Simulation summary

B1 HgTe; DFT-PBEsol; density: 10.07 g/cm³; mean distance to the nearest neighbour: 3.003 Å; lattice constant a: 6.005 Å; shortest distance from Hg to another atom: 3.003 Å; vs expt.: HgTe (zincblende, F-43m): density 8.07 g/cm³
WMoS$_3$O in #74; DFT-r2SCAN; density: 6.582 g/cm³; mean distance to the nearest neighbour: 2.200 Å; lattice constant a: 6.256 Å; lattice constant b: 8.322 Å; lattice constant c: 7.599 Å
CrTe$_2$ in #205, opposite spins on successive (111) layers; DFT-PBEsol; density: 7.418 g/cm³; mean distance to the nearest neighbour: 2.667 Å
HfZr2SnS8 in I-4; DFT-PBEsol; density: 5.023 g/cm³; mean distance to the nearest neighbour: 2.483 Å; lattice constant a: 6.157 Å; lattice constant c: 12.84 Å; mean distance from the S site to its first shell of neighbours: 2.555 Å
CaSc$_2$FeO$_6$ in #148; DFT-PBEsol; density: 4.045 g/cm³; mean distance to the nearest neighbour: 1.965 Å; lattice constant a: 5.485 Å; lattice constant c: 13.32 Å; mean distance from the Sc site to its 6 nearest neighbours: 2.132 Å
In$_8$NAs$_4$Sb$_3$ in #156; DFT-PBEsol; density: 5.753 g/cm³; mean distance to the nearest neighbour: 2.596 Å; lattice constant a: 4.316 Å; lattice constant c: 28.58 Å; mean distance from the In site to its first shell of neighbours: 2.651 Å
B4N3Sb in P-6m2; PBE+D3(BJ); density: 3.368 g/cm³; mean distance to the nearest neighbour: 1.731 Å; lattice constant a: 2.999 Å; lattice constant c: 13.11 Å; mean distance from the Sb site to its 3 nearest neighbours: 1.731 Å
NiRu in Pmm2; DFT-PBEsol; density: 11.10 g/cm³; mean distance to the nearest neighbour: 2.498 Å; lattice constant a: 2.609 Å; lattice constant b: 3.606 Å; lattice constant c: 7.620 Å; mean distance from the Ru site to its 12 nearest neighbours: 2.572 Å
Sn4S3Se in Cmmm; DFT-PBEsol; density: 5.555 g/cm³; mean distance to the nearest neighbour: 2.876 Å; lattice constant a: 8.191 Å; lattice constant b: 11.58 Å; lattice constant c: 4.096 Å; mean distance from the Sn site to its 6 nearest neighbours: 2.896 Å
Sb in #194; DFT-PBEsol; density: 7.679 g/cm³; mean distance to the nearest neighbour: 3.197 Å; lattice constant a: 3.505 Å; lattice constant c: 4.949 Å; mean distance from the Sb site to its 12 nearest neighbours: 3.351 Å; vs expt.: a = 3.33, c = 5.23 Å (diffraction); Sb (trigonal, R-3m): density 6.62 g/cm³ (293 K)
PdPtBr$_4$ in #7; DFT-PBEsol; density: 6.400 g/cm³; mean distance to the nearest neighbour: 2.432 Å; lattice constant a: 6.231 Å; lattice constant b: 8.214 Å; lattice constant c: 6.500 Å; β of the conventional cell: 104.3 °
KLiNb2O6 in R3m, R3m order with 40% unlike pairs; DFT-PBE; density: 3.182 g/cm³; mean distance to the nearest neighbour: 1.934 Å